DFT results

1. ordered GeZr0.5Ti0.5O4 (Cmm2, #35), keeping the Hf2ZrTiO8 lattice: HSE06 hybrid DFT computed smallest direct gap 3.306 eV
2. ordered CuGaS0.5Te1.5 (C2, #5): DFT (PBEsol) computed band gap 0.42 eV
3. ZnSe (Fm-3m), +1% biaxial strain in the (001) plane: r2SCAN meta-GGA lowest optical phonon at the zone centre (negative if imaginary) -30.25 cm⁻¹
4. Sr2AlNbO6 (Fm-3m): r2SCAN meta-GGA lattice constant a 7.787 Å, density 5.501 g/cm³, mean distance to the nearest neighbour 2.087 Å, shortest distance from Sr to its first shell of neighbours 2.753 Å, longest distance from Sr to its first shell of neighbours 2.753 Å [measured: a = 7.786 Å (experimental cell edge)]
5. PtNb4 (I4/m, #87): PET-OMat-S (machine-learned potential) bulk modulus 186 GPa
6. Pb2AcNaSeS3 (Immm, #71): r2SCAN meta-GGA density 6.294 g/cm³, mean distance to the nearest neighbour 2.988 Å, lattice constant a 5.994 Å, lattice constant b 6.094 Å, lattice constant c 12.13 Å, mean distance from S to its 6 nearest neighbours 3.020 Å
7. InN, biaxial ε_∥ = -4.5%, (10-10) plane: GFN1-xTB (tight binding) energy relative to the unstrained cell 28.89 meV/atom, mean in-plane stress, positive in tension -6.034 GPa
8. IrTaSi (F-43m, #216), biaxial ε_∥ = -1.5%, (001) plane: TPSS energy relative to the unstrained cell 6.497 meV/atom, mean in-plane stress, positive in tension -4.039 GPa
9. Fr2CsCuF6 (Fm-3m), on the lattice of Fr2CsAgF6: DFT-LDA computed band gap 0.86 eV
10. La2ScAg3 (P4/mmm): mBEEF formation energy -0.34 eV per atom
11. BaCaBiBr (R-3m): rev-vdW-DF2 bulk modulus 27 GPa
12. Ga3InN3As (Cm, #8): r2SCAN meta-GGA density of states within about 0.2 eV of the Fermi level 0.045 states/eV per atom